formula	space group	system	theory	remark	result	measured
BaPb2As2O8	#1	(010) plane strained biaxially by -1%	PBEsol	-	lattice constant a 5.549 angstrom; b 5.791 angstrom; lattice parameter c 7.540 angstrom; D_calc 7.002 g/cm^3; avg. NN distance r_NN 1.885 angstrom; shortest Pb–neighbor distance in the first coordination shell 2.333 angstrom	-
MoHf2C3	P63mc	-	PBE	doubtful: it includes the strain energy of another functional's geometry	ΔE_f -0.11 eV/atom	-
TiNb2Mo3N6	#156	-	PBEsol	-	volume per atom 10.0 Å³ per atom	-
LiLaSnP2	#47	-	SevenNet-0 (machine-learned potential)	-	volume per atom 21.8 Å³ per atom	-
InGaAlAs3	Imm2	-	PET-OMAD-S (machine-learned potential)	-	volume per atom 24.5 Å³ per atom	-
BaSrGa4Te8	C2	-0.75% uniaxial strain along [001]	HSE06@PBE	-	theoretical minimum direct band gap 1.254 eV	-
Ti6IrAu	#200	uniaxial strain ∥ [001]: +1.5%	PET-MAD-S 1.6 (machine-learned potential)	-	volume per atom 16.2 Å³ per atom	-
Sn4S5Se3	P3m1	+3% biaxial strain in the (0001) plane, other dimensions held	HSE03	-	theoretical minimum direct band gap 1.239 eV	unstrained SnS1.25Se0.75 (alloy, P-3m1): optical gap = 1.71 eV (300 K, piezoreflectance)
Cu2GaAlO4	P-3m1	+2.4% biaxial strain in the (0001) plane	PBEsol	-	ε_s 10.1	-
α-BiFeO3	-	uniaxial strain ∥ [0001]: +1%	rSCAN	not the ground state	highest spin magnetic moment among all atomic sites 4.121 μB; strain energy per atom 0.413 meV per atom; tension-positive uniaxial stress 1.287 GPa	unstrained BiFeO3 (perovskite, R3c): ordered moment = 3.7 μB (for Fe, neutron diffraction)
Sr2NbTiO6	#123	(110) plane strained biaxially by +1.5%	PET-OMAD-S (machine-learned potential)	-	volume per atom 12.7 Å³ per atom	-
WMo3N4	P2/m	+1% uniaxial strain along [010], other dimensions held	PBEsol	-	avg. NN distance r_NN 2.164 angstrom; shortest W–neighbor distance in the first coordination shell 2.159 angstrom; distance from tungsten to the furthest atom in its first coordination sphere 2.162 angstrom	-